Task: estimate the r2SCAN+SOC result for Pd₂Cu₇(11-20) surface (P-31m) (thickness t = 4.5 Å) (remark: doubtful).
Answer: average DOS within approximately ±0.2 eV of the Fermi level 0.275 states/eV per atom

Task: estimate the DSH result for a Ti-on-Sn substitution (TiSn) (6-fold site) in Sn₃O₄ (P2₁/c) (1 out of 12).
Answer: calculated maximum bandgap in the neighbourhood of the Fermi energy 2.861 eV and calculated energy separation between the highest filled and lowest empty states 2.861 eV
Experiment gives Sn3O4 (P21/c) a band gap of 2.46 eV (powder, nanostructure, UV-vis diffuse reflectance).

Task: estimate the HSE result for SrCa₄S₅(110) surface (C2/m) (thickness t = 11.4 Å).
Answer: average nearest-neighbour interatomic distance 2.712 Å, film thickness measured between the outermost atomic centers 10.81 Å and shortest interatomic contact 2.518 Å

Task: estimate the PET-OMat-S (machine-learned potential) result for a neutral Au-on-Ga antisite (4-fold site) in Ca2MgAu4Ga3 (P-4m2) (30-atom cell, from the pure elements).
Answer: formation energy -0.1 eV

Task: estimate the MS1 result for YAuSi(11-20) surface (P-6m2) (thickness t = 8.5 Å).
Answer: average DOS within approximately ±0.2 eV of the Fermi level 0.430 states/eV per atom

Task: estimate the r²SCAN result for Ba₃SSe₂ (P-3m1).
Answer: cell length a 4.645 Å and c lattice constant 11.38 Å

Task: estimate the GGA-PBEsol result for LaSn(001) surface (Cmcm) (thickness t = 8.8 Å).
Answer: average DOS within approximately ±0.2 eV of the Fermi level 0.926 states/eV per atom

Q: What does GGA-PBEsol give for a Br-on-B substitution (BrB) (3-fold site) in Ti₃B₄ (Immm) (12.5% Br doping)?
A: The average DOS within approximately ±0.4 eV of the Fermi level is 0.305 states/eV per atom.

Task: estimate the HSE result for a Sb-on-Mg substitution (SbMg) in Mg₂C₃ (C2/m) (1 out of 24) (remark: doubtful: it includes the strain energy of another functional's geometry).
Answer: substitution energy E_sub 4.9 eV

Task: estimate the r²SCAN result for a Ge-on-Ga substitution (GeGa) (site 3 of 4) in Ga₃PSb₂ (R3) (1 out of 24) (remark: doubtful).
Answer: substitution energy E_sub 1.2 eV

Q: What does WC give for the (100) surface of W2Al5 (P4/mbm) (4.6 Å film)?
A: The average DOS within approximately ±0.2 eV of the Fermi level is 0.704 states/eV per atom.

Task: estimate the optB88-vdW result for SrZn₃Sb₃ (R-3) (remark: doubtful).
Answer: average DOS within approximately ±0.4 eV of the Fermi level 0.387 states/eV per atom

Q: What does PBEsol+D3(BJ) give for GaGe₂Sb(110) surface (I-42d) (thickness t = 10.4 Å)?
A: The WF is 4.4 eV.

Task: estimate the r²SCAN result for a neutral Li interstitial (Liᵢ) in Li₄Sr₃Si₂N₆ (C2/m) (45-atom supercell).
Answer: largest atomic shift in the host crystal 0.152 Å

Q: What does HSE give for a Sn-on-In substitution (SnIn) (site 1 of 3) in Ag₂In (P-6m2) (1 out of 16) (remark: doubtful)?
A: The average DOS within approximately ±0.4 eV of the Fermi level is 0.224 states/eV per atom.

Task: estimate the HSE result for Sc₃Pd₇ (C2/m).
Answer: average DOS within approximately ±0.2 eV of the Fermi level 0.257 states/eV per atom

Task: estimate the r2SCAN+D3(BJ)-ATM+SOC result for a Pt-on-Pd substitution (PtPd) (site 4 of 4) in Sc₂Pd₉Te (P4/mmm) (11.1% Pt doping).
Answer: average DOS within approximately ±0.4 eV of the Fermi level 0.583 states/eV per atom

Task: estimate the r²SCAN result for BaRh₂Zn₂(100) surface (I4/mmm) (thickness t = 6.7 Å).
Answer: average DOS within approximately ±0.2 eV of the Fermi level 0.606 states/eV per atom

Task: estimate the GGA-PBEsol result for TiPtPdAu (I-4m2).
Answer: elastic modulus C13 176.1 GPa, elastic modulus C33 316.9 GPa, elastic modulus C44 114.3 GPa, νH 0.323, speed of sound (longitudinal, polycrystalline) 4.737 km/s and speed of sound (shear waves, polycrystal) 2.424 km/s

Task: estimate the r²SCAN result for Ca₂Pd₂Au₃(110) surface (C2/m) (thickness t = 12.0 Å).
Answer: average nearest-neighbour interatomic distance 2.741 Å, film thickness measured between the outermost atomic centers 10.47 Å and shortest interatomic contact 2.653 Å

Task: estimate the DD-RSH-CAM result for BaAu₂SnSe₃S (P1).
Answer: calculated band gap 2.1 eV

Task: estimate the r²SCAN result for a neutral S monovacancy (VS) (site 3 of 8) in HgZn₇S₈ (Cm) (32-atom supercell).
Answer: mean radial shift ⟨Δr⟩ of the defect's first neighbours (negative if inward) -0.137 Å and largest atomic shift in the host crystal 0.649 Å

Task: estimate the GGA-PBEsol result for Np₄SO₃ (Pm-3m).
Answer: cell length a 4.962 Å

Task: estimate the r²SCAN result for substitutional Ir (IrGe) in Ge (P-3m1) (1 out of 36).
Answer: cell length a 3.999 Å, c lattice constant 6.571 Å, ⟨d⟩ from the doped site to its 4 NNs 2.373 Å and relative change in volume per atom -0.136 %

Q: What does GGA-PBEsol give for a Ni-on-Au substitution (NiAu) (site 2 of 2) in Tl₂Au₄S₃ (Pmmn) (1 out of 16)?
A: The cell spin magnetic moment is 1 Bohr magnetons and the maximum atom-resolved spin moment is 0.565 Bohr magnetons.

Q: What does r²SCAN give for Y₃Sc₃SiSe₃S₂ (P1)?
A: The ρ is 4.694 g/cc, the average nearest-neighbour interatomic distance is 2.700 Å, the cell length a is 6.775 Å, the cell parameter along the b axis is 6.776 Å, the c lattice constant is 6.892 Å and the Y–neighbour distance averaged over the 6 closest atoms is 2.822 Å.

Task: estimate the r²SCAN result for Zr₂Ta₂Rh(110) surface (I4/mmm) (thickness t = 4.7 Å).
Answer: surface formation energy 2.0 J m-2

Q: What does SCAN give for columbite TiO₂?
A: The calculated band gap is 3.0 eV.
In the lab, TiO2 (Pbcn) shows a band gap of 3.18 eV (powder, nanostructure, valence-loss EELS and UV-VIS diffuse reflectance).

Q: What does r²SCAN give for SrRuAgP (P4/nmm)?
A: The average DOS within approximately ±0.2 eV of the Fermi level is 0.442 states/eV per atom.

Task: estimate the HSE result for Se substituting for Cu in CuMoO4-III (P-1) (1 in 4) (remark: not the ground state).
Answer: calculated energy separation between the highest filled and lowest empty states 0.781 eV, cell spin magnetic moment 1 Bohr magnetons and maximum atom-resolved spin moment 0.778 Bohr magnetons

Task: estimate the r²SCAN result for TiAu₂Zn₂(001) surface (Cmcm) (thickness t = 8.6 Å).
Answer: surface formation energy 1.3 J m-2

Q: What does vdW-DF2 give for a Sn-on-Sb substitution (SnSb) in Ti₄AuSbN₂ (P-6m2) (1 out of 4)?
A: The average DOS within approximately ±0.4 eV of the Fermi level is 0.747 states/eV per atom.